beta-V$_2$O$_5$ [P2$_1$/m], germanium substitutional on oxygen (site 5 of 5), substituted fraction x = 1/20 by GW (G0W0 from r²SCAN) (remark: doubtful) => calculated largest eigenvalue gap in the neighborhood of the Fermi level 0.802 eV; vs experiment: undoped V2O5 (orthorhombic layered (Pmmn)): optical gap 2.3 eV (single crystal, 300 K, transmission EELS)
Ti5Sn3 [P63/mcm], Si substituting for Ti (8-fold site), 1 in 20 by PBEsol => near-Fermi-level density of states (DOS, window half-width ≈ 0.4 eV) 0.917 states/eV per atom
NbMo$_5$Pt$_2$ [P$\bar{4}$m2], neutral molybdenum vacancy (site 1 of 2), 32-site supercell, all Δμ = 0 relative to the elemental phases by MACE-MPA-0 (machine-learned potential) => E$_f$ 1.84 eV
Ta$_2$V$_2$C$_3$ (001) surface [C2/m], film thickness 10.0 Å by HSE06 => near-Fermi-level density of states (DOS, window half-width ≈ 0.2 eV) 0.356 states/eV per atom
Sc$_4$AuSe$_3$ [P2/c] by r2SCAN => cell volume per atom 20.8 Å^3/atom
CdHg3Zn4S8 [P3m1] by HSE06 => calculated largest eigenvalue gap in the neighborhood of the Fermi level 1.297 eV, calculated E$_{LUMO}$ − E$_{HOMO}$ 1.297 eV
Pt$_5$Pd [P4/mmm], cadmium substitutional on palladium, substituted fraction x = 1/4 by PET-OMat-S (machine-learned potential) => energy of substitution -0.70 eV
Na4BaAs2 [R-3m] by HSE06 => cell length a 5.001 Å, lattice constant c 26.22 Å, mass density 3.325 g/cm3, mean nearest-neighbour distance 3.023 Å, shortest interatomic distance 2.892 Å